Simulation summary

Formula & Symmetry & System & Functional & Remark & Result & lab value \\
\hline
rhombohedral BiFeO3 & R3c & at 6 GPa & WC & - & largest on-site spin moment 3.583 μB & BiFeO3 (R3c) at ambient pressure: ordered moment = 3.75 μB (for Fe) \\
K2Fe3SnF12 (potassium iron tin fluoride) & C2/m & - & r2SCAN & - & largest on-site spin moment 3.710 μB & - \\
LiAgMn2O4 (lithium silver manganese oxide) & P2/m & spins ferromagnetic & WC & - & largest on-site spin moment 3.316 μB & - \\
rutile CoF2 & - & - & r2SCAN & not the ground state & largest on-site spin moment 2.703 μB & ordered moment = 2.57 μB (rutile, powder, for Co, neutron diffraction) \\
CoNi2WO6 & R3 & - & PBE & - & largest on-site spin moment 2.397 μB & - \\
K6Na8Mn2O9 & P-3 & - & PBE+U & - & largest on-site spin moment 4.520 μB & - \\
CoZnO2 (cobalt zinc oxide) & P3m1 & +2.4% biaxial strain in the (0001) plane, other dimensions held & PBEsol & - & largest on-site spin moment 2.525 μB; E_strain 11.26 meV/atom; mean in-plane stress σ∥ (positive = tensile) 6.755 GPa & - \\
LiMnIrO4 & Imma & - & PBE+U & - & largest on-site spin moment 4.000 μB & - \\
K4NiV2O6 & C2/m & - & r2SCAN & - & largest on-site spin moment 1.550 μB & - \\
EuGe6C8 & Imm2 & - & PBE+U & - & largest on-site spin moment 6.680 μB & - \\
MgCoGa4 intermetallic & I4/mcm & - & PBE & - & largest on-site spin moment 0.000 μB & - \\
Fe2TeO6 & P42/mnm & spins alternating (100) planes & r2SCAN+rVV10 & - & largest on-site spin moment 3.866 μB & Fe2TeO6 (P42/mnm): ordered moment = 4.35 μB (for Fe, roughly, at 3 K, by neutron diffraction, on a polycrystal) \\
elpasolite K2NaFeF6 & - & - & HSE06 & - & largest on-site spin moment 4.344 μB & - \\
LiPdMnF6 (lithium palladium manganese fluoride) & P42nm & - & PBE+U & - & largest on-site spin moment 4.590 μB & - \\
AgCrS2 & R3m & - & PBE+U & - & largest on-site spin moment 3.129 μB & ordered moment = 2.66 μB (for Cr, at 1.5 K, by neutron diffraction, on a powder) \\
Mn6CoHgO12 (manganese cobalt mercury oxide) & R-3 & - & r2SCAN & - & largest on-site spin moment 3.820 μB & - \\
Ca3FeCoO6 (calcium iron cobalt oxide) & R-3c & - & PBE+U & - & largest on-site spin moment 4.230 μB & - \\
BaMnSb2 & I4/mmm & at 2 GPa & HSE06 & - & largest on-site spin moment 4.307 μB & BaMnSb2 (I4/mmm): ordered moment = 3.95 μB (for Mn, at 4 K, by neutron diffraction, on a single crystal) \\
GdPt3Ge (gadolinium platinum germanide) & P4/nmm & - & PBE+U & - & largest on-site spin moment 6.890 μB & - \\
Sr2LaRuO6 (strontium lanthanum ruthenium oxide) & R-3 & +3% biaxial strain in the (11-20) plane & PBEsol & - & largest on-site spin moment 1.991 μB & - \\
LiNbO3-type MnTiO3 & - & -1.5% biaxial strain in the (0001) plane & PBE & - & largest on-site spin moment 4.211 μB; E_strain 4.784 meV/atom; mean in-plane stress σ∥ (positive = tensile) -4.471 GPa & unstrained MnTiO3 (R3c): ordered moment = 3.9 μB (for Mn, at 2 K, by neutron diffraction) \\
SrCr4O8 (strontium chromium oxide) & R-3m & - & PBE+U & - & largest on-site spin moment 2.870 μB & - \\
2H-BaMnO3 & P63/mmc & - & PBE & not the ground state & largest on-site spin moment 2.875 μB & ordered moment = 1.31 μB (for Mn, 1.7 K, neutron powder diffraction) \\
RbAgMnF6 (rubidium silver manganese fluoride) & Imma & - & r2SCAN & - & largest on-site spin moment 3.340 μB & - \\
SrMg5EuSi3 (strontium magnesium europium silicide) & P4mm & - & PBE+U & - & largest on-site spin moment 6.740 μB & - \\
CuFeNi4O8 (copper iron nickel oxide) & F-43m & - & PBE+U & - & largest on-site spin moment 4.180 μB & - \\
VPt3BSi3 & P63/m & - & PBE & - & largest on-site spin moment 1.300 μB & - \\
CdMnTe2 (cadmium manganese telluride) & R3m & - & HSE06 & not the ground state & largest on-site spin moment 4.525 μB & - \\
CdFe2O4 & I41/amd & - & PBEsol+U & - & largest on-site spin moment 3.924 μB & - \\
RbKFeF4 (rubidium potassium iron fluoride) & P4/mmm & - & PBE+U & - & largest on-site spin moment 3.770 μB & - \\
Mn2HgSeTe2 & P3m1 & - & PW91 & not the ground state & largest on-site spin moment 4.274 μB & - \\
Mn2Pb5BiO10 & I4/mmm & - & r2SCAN & - & largest on-site spin moment 3.400 μB & - \\